Simulation summary

1. orthorhombic Al2AgCo6 (space group Fmmm): PET-OMat-S (machine-learned potential) GH 62.12 GPa, E_VRH 164.6 GPa, Hill-averaged Poisson ratio 0.325, polycrystalline P-wave velocity 5.530 km s⁻¹, isotropic aggregate VS 2.817 km s⁻¹, θD^el 408.8 K
2. CaAuIn (space group Pnma), at 1 GPa: DFT-r2SCAN a-axis length 7.342 Å, cell parameter along the b axis 4.605 Å, unit cell dimension c 8.380 Å, crystal density 8.251 g/cm3, avg. NN distance rNN 2.895 Å, shortest bond length from In to its first coordination sphere 2.782 Å; vs measured: CaAuIn (Pnma): a = 7.382, b = 4.594, c = 8.394 Å (diffraction, on the paper's own axes)
3. orthorhombic Bi2TeO6 (space group Cmce), at 6 GPa: DFT-PBEsol volume per atom 12.8 A^3/atom
4. monoclinic ZrHfS3Se (space group Pm): vdW-DF2 (remark: doubtful) CBM effective mass 0.78 mₑ